formula  space group  case  functional  remark  result  lab value
V2NbCN2  Pm  -  DFT-PBEsol  -  formation energy -0.9 eV per atom  -
H3Cu2O3Cl  R-3m  -  DFT-r2SCAN  -  lattice constant a 6.899 Å; lattice constant c 13.75 Å; density 3.753 g/cm³; mean distance to the nearest neighbour 1.330 Å  a = 6.827, c = 14.041 Å (diffraction), density 3.75 g/cm³ (paratacamite, calculated from X-ray cell)
B2 LiMg  -  -  DFT-PBEsol  -  volume 20 Å³ per atom  -
ordered Cd0.5Zn0.5S0.5Se0.5  R3m  using the HgZnSSe cell parameters  DFT-PBE  -  shear modulus (Hill average) 21.41 GPa; Young's modulus (Hill average) 56.36 GPa; elastic constant C11 83.90 GPa; elastic constant C12 36.02 GPa; elastic constant C13 31.42 GPa  -
WSeTe  -  freestanding sheet, isotropic in-plane strain of +2%  MS2  -  energy relative to the unstrained cell 10.35 meV/atom; mean in-plane stress, positive in tension 2.464 N/m  -
cubic SrSnO3  Pm-3m  -  GLLB-SC  -  electron effective mass 0.24 electron masses  -
CsCl-type MnRh  -  -  MACE-MPA-0 (machine-learned potential)  -  shear modulus (Hill average) 77.64 GPa; Young's modulus (Hill average) 205.3 GPa; elastic constant C11 258.4 GPa; elastic constant C12 158.9 GPa; elastic constant C44 104.7 GPa; Poisson's ratio (Hill average) 0.322  -
K  Im-3m  -  BLYP  doubtful: the pseudopotential, basis or grid may have caused an error  volume 66 Å³ per atom  volume 71.77 Å³/atom (66 K, diffraction)
LiNbS3  R-3  -  PET-OMat-S (machine-learned potential)  -  volume 20 Å³ per atom  -
LuNiFeO4  R3m  -3% biaxial (0001) strain at constant perpendicular cell length  PET-OMat-S (machine-learned potential)  -  energy relative to the unstrained cell 27.30 meV/atom; mean in-plane stress, positive in tension -12.74 GPa  -
ordered Mg0.5Zn0.5O  Pmc21  -2% uniaxial strain parallel to [100]  DFT-PBEsol  -  calculated band gap 2.0 eV  Mg0.5Zn0.5O (alloy): band gap 4.5 eV (film)
ordered Si0.5Ge0.5  P3m1  at 4 GPa  Tersoff (force field)  -  lowest optical phonon at the zone centre (negative if imaginary) 78.72 cm⁻¹  -
MgHfAs2  R-3m  -  DFT (LDA)  -  calculated band gap 0.0 eV  -
TiAg  P4/nmm  -  DFT-PBEsol  -  density 7.890 g/cm³; mean distance to the nearest neighbour 2.750 Å; lattice constant a 3.227 Å; lattice constant c 6.294 Å; mean distance from the Ag site to its 9 nearest neighbours 2.815 Å  a = 4.11 Å (tP4)
CdGa2GeN4  I-4  -0.75% equibiaxial strain in (001)  HSE06@PBE  -  calculated smallest direct gap 2.103 eV  -
Y2In3BAs6  Cm  -  PET-OMat-S (machine-learned potential)  -  lowest optical phonon at the zone centre (negative if imaginary) -88.46 cm⁻¹  -
ordered In0.75Ga0.25Se  P3m1  -  SevenNet-l3i5+D3(BJ) (machine-learned potential)  -  volume 28 Å³ per atom  -
FePtNi6  P4/mmm  -  DFT-PBEsol  -  density of states within about 0.2 eV of the Fermi level 1.250 states/eV per atom; spin polarisation near the Fermi level -62.49 %; largest spin moment on one atom 2.794 μB  -
ordered Na0.5Li0.5Se  P3m1  -  DFT-PBEsol  doubtful: the gap is so narrow that the bands may be inverted  hole mass (harmonic mean over directions) 0.914 m_e  -
Mn  I4/mmm  -  WC  -  volume 11 Å³ per atom  Mn (I-43m): volume 12.21 Å³/atom (298 K, diffraction)
CoMoS2Se2  -  sheet, -3% uniaxial strain in its plane, at right angles to a shortest lattice vector  DFT-PBEsol  -  density of states within about 0.2 eV of the Fermi level 0.606 states/eV per atom; spin polarisation near the Fermi level 53.66 %; largest spin moment on one atom 0.691 μB  -
NiFe2  Fm-3m  -  RPBE  -  volume 14 Å³ per atom  -
HfTaC2  P-4m2  -  PET-OMat-S (machine-learned potential)  -  formation energy -0.3 eV per atom  -
Li2MgIn  Fm-3m  -  DFT-PBEsol  -  volume 18 Å³ per atom  -